Within PBE, monoclinic Al2 In3 Sb5 (#5) is found to have a formation energy from the elements of -0.14 eV atom⁻¹.

orthorhombic As1 Nb2 P3 Ta2 (#25) (-1.2% uniaxial strain along [100]) was studied in r2SCAN, where its longest Ta bond length in the first coordination shell equals 2.611 angstrom and its mean ε$_{trans}$ equals 0.373 %.

Ta4NBr (P4mm) was studied in MACE-MPA-0 (machine-learned potential), where its G$_H$ equals 23.61 GPa, its Young's modulus (Voigt–Reuss–Hill average) equals 64.58 GPa, its elastic stiffness c11 equals 153.2 GPa, its elastic stiffness c12 equals 51.09 GPa, its elastic stiffness c13 equals 42.52 GPa and its elastic stiffness c33 equals 153.6 GPa.

Within LDA, BaPd2As2 (P4/mmm) is found to have a DOS within ~0.2 eV of E$_F$ of 0.483 states/eV per atom.

tetragonal Cl1 Cs1 I1 K1 (#123) was studied in GLLB-SC, where its theoretical direct band gap equals 7.759 eV.

monoclinic N6 Sc5 Y1 (#12) was studied in PET-MAD-S 1.6 (machine-learned potential) (remark: without LO-TO splitting), where its ω$_{max}$(Γ) equals 652 cm-1.

orthorhombic Ge1 Si5 (#44) was studied in GW (G0W0@PBE), where its theoretical direct band gap equals 1.558 eV.

monoclinic Pd1 Se4 Sn1 (#10) was studied in rev-vdW-DF2, where its DOS within ~0.2 eV of E$_F$ equals 0.256 states/eV per atom.

Within LDA, hexagonal P1 Ru1 Sc1 (#189) (-1% biaxial strain in the (0001) plane) is found to have a DOS within ~0.2 eV of E$_F$ of 0.334 states/eV per atom.

Within HSE06@PBE, 1T-SnS$_2$ (-3.6% uniaxial strain along [1-100], other dimensions held) is found to have a theoretical VBM–CBM gap of 1.92 eV. Measurements on SnS2 (P-3m1) find a band gap of 2.1 eV (n-type).

Within r2SCAN, In4P3As (Pm) is found to have a formation energy from the elements of -0.37 eV atom⁻¹.

simple cubic Bi was studied in r2SCAN+D3(BJ), where its atomic volume equals 33.7 Å³ per atom. Experimentally, Bi (R-3m) has a volume of 35.38 Å³/atom (diffraction).